DFT results

When LaSO in Cmce, No. 64 is calculated with HSE06@PBE, the computed minimum direct energy gap is 3.146 eV.

When Zr2YNaO6 in Amm2, No. 38 is calculated with PBE0, the computed minimum direct energy gap is 6.093 eV.

We ran GLLB-SC on alpha-lithium metaborate (-1.5% isotropic strain within the (001) plane) and found that its computed minimum direct energy gap is 9.541 eV. Experiment gives unstrained LiBO2 (P21/c) an optical gap of 7.56 eV (vacuum-UV transmission cutoff).

We ran DFT (r2SCAN) on Al2In2As3P in Pm, No. 6 and found that its computed minimum direct energy gap is 1.285 eV.

We ran GW (G0W0 from PBE) on PbSnO2 in Cmc21, No. 36 and found that its computed minimum direct energy gap is 1.925 eV.

We ran rev-vdW-DF2 on GeSe (germanium(II) selenide) in Cmcm, No. 63 (remark: doubtful) and found that its computed minimum direct energy gap is 0.673 eV. In experiments on GeSe (Pnma), the smallest direct gap is 1.15 eV (single crystal, room-temperature absorption).

We ran DFT (PBEsol) on YAl3N4 in C2/m and found that its computed minimum direct energy gap is 2.141 eV.

When an isolated sheet of NbGaS2Se2 is calculated with PBEsol+SOC (remark: doubtful: the gap is so narrow that the bands may be crossed or inverted), the computed minimum direct energy gap is 0.111 eV.

When ZnMgO2 in Cm, No. 8 is calculated with HSE06@PBE, the computed minimum direct energy gap is 3.599 eV. As measured, ZnMgO2 (alloy, P63mc) has a band gap of 4.5 eV (film).

When Al3InO6 in R3, No. 146 is calculated with hybrid DFT (HSE06), the computed minimum direct energy gap is 5.540 eV.

When TiZrCa2O6 in I4/m, No. 87 is calculated with r2SCAN+rVV10, the computed minimum direct energy gap is 3.375 eV.

When anatase-type tin(IV) oxide (+1.2% isotropic strain within the (001) plane) is calculated with PBE+D3, the computed minimum direct energy gap is 1.692 eV. When unstrained SnO2 (rutile, P42/mnm) is measured, the band gap is 3.62 eV (298 K).